Cr$_2$Sn$_3$O$_8$(P$_2$O$_7$)$_2$(001) (space group P$\bar{1}$); band alignment in G0W0 (on r²SCAN's bands); ionization energy (G0W0) 10.07 eV; G0W0 electron affinity of the most stable surface 5.34 eV
Pt$_5$Te$_4$ (space group I4/m); r²SCAN; crystal density 11.94 g/cm3; energy above the convex hull of competing phases 111 meV per atom; cohesive energy of the solid 4.39 eV atom⁻¹; density of states at the Fermi energy 0.40 per eV per atom
Lu$_2$CrO$_6$ (space group C2/c); r²SCAN; crystal density 7.86 g/cm3; energy above the convex hull of competing phases 27 meV per atom; cohesive energy of the solid 6.18 eV atom⁻¹
NiTe$_3$(102) (space group Pnnm), no spin; r²SCAN+rVV10; specific surface energy 0.44 J/m2
C14 MgCo$_2$(10$\bar{1}$2); r²SCAN; specific surface energy 1.81 J/m2
Y$_7$Cu$_{16}$TaO$_{32}$ (space group C2); r²SCANh (remark: the magnetic order is undecided); magnetic moment 0.00 μB per atom
Sr$_2$ZrSnO$_6$ (space group P2$_1$/c), Cu in an interstitial position; the study of a defect (r²SCAN, against HSE06's band edges); defect formation energy (DFE) with E$_F$ at the center of the band gap, under defect-favoring growth conditions 3.29 eV; E$_f$(Cu_i) at E$_F$ = E$_{VBM}$ + E$_g$/2 with μ_Cu at its elemental value 3.29 eV
Si$_9$O$_4$N$_6$ (space group Cm); r²SCAN; atomic volume 13.1 Å³ per atom
yavapaiite-type SrGe(PO$_4$)$_2$ (space group C2/m); r²SCANh; atomic volume 12.1 Å³ per atom; vs measured: SrGe(PO4)2 (C2/c): volume = 12.17 Å³/atom (293 K, diffraction)
NbFeSn(101) (space group Pnma); r²SCAN; specific surface energy 1.32 J/m2
Pb$_2$Lu$_{11}$Y$_{11}$O$_{36}$ (space group Pm); r²SCAN; magnetic moment 0.00 μB per atom
Ag$_2$GeS$_3$ (space group Cmc2$_1$); HSE06; computed E$_{gap}$ 1.65 eV; vs measured: band gap = 1.98 eV (optical absorption edge)
La$_9$Ni$_{38}$ (space group R$\bar{3}$m); r²SCAN (remark: the magnetic order is undecided); maximum local moment m$_{max}$ 0.49 Bohr magnetons; μ$_{0M}$ 0.19 T; absolute spin polarisation at the Fermi level 50 %; energy advantage of parallel spin alignment over the best alternative arrangement 0.0 meV per magnetic atom
Li5Ti10B24 (space group P6/mmm); r²SCAN; Wulff-shape surface energy Σγ_hkl A$_{hkl}$/ΣA_hkl 0.59 J/m2; fraction of the Wulff shape covered by the predominant {hkl} family 86 %; equilibrium crystal shape (ECS) flatness 12.49; Wulff shape elongation 1; Wulff shape sphericity Ψ 0.40
Ru2GaGe (space group Fm-3m), (110) surface; RPBE; energy of hydrogen adsorption with the revised Perdew–Burke–Ernzerhof (RPBE) functional -0.20 eV; energy of sulfur adsorption with the revised Perdew–Burke–Ernzerhof (RPBE) functional -1.19 eV; RPBE adsorption energy difference E$_{ads}$(H) − E$_{ads}$(S) 0.99 eV
Ba3GaN3 (space group P63/m); r²SCAN+rVV10; atomic volume 22.4 Å³ per atom
RhCu$_9$Al$_8$ (space group P2/c); r²SCAN; rigidity modulus 61 GPa; Young's modulus E 161 GPa
Li6MgO4 (space group Fd-3m), (111) surface; r²SCAN (remark: may be polar); specific surface energy 0.97 J/m2
zinc-blende ZnSe (space group F-43m); r²SCAN+rVV10; incompressibility 68 GPa; vs measured: bulk modulus = 62 GPa (zincblende, ultrasonic)
CsTaAs$_2$ (space group C2/c); HSE06; computed E$_{gap}$ 0.24 eV
Tb$_3$InSe$_6$ (space group Pnnm); r²SCAN; incompressibility 73 GPa
MnFe$_6$Si(221) (space group Pm$\bar{3}$); r²SCAN; specific surface energy 2.17 J/m2
TaSi$_4$ (space group C222); r²SCAN; crystal density 6.55 g/cm3; cohesive energy of the solid 5.26 eV atom⁻¹; density of states at the Fermi energy 0.346 per eV per atom
CsGaS$_3$ (space group P2$_1$/c); r²SCAN; computed E$_{gap}$ 2.88 eV; vs measured: optical gap = 2.78 eV (at an unstated temperature, by diffuse reflectance spectroscopy, on a powder)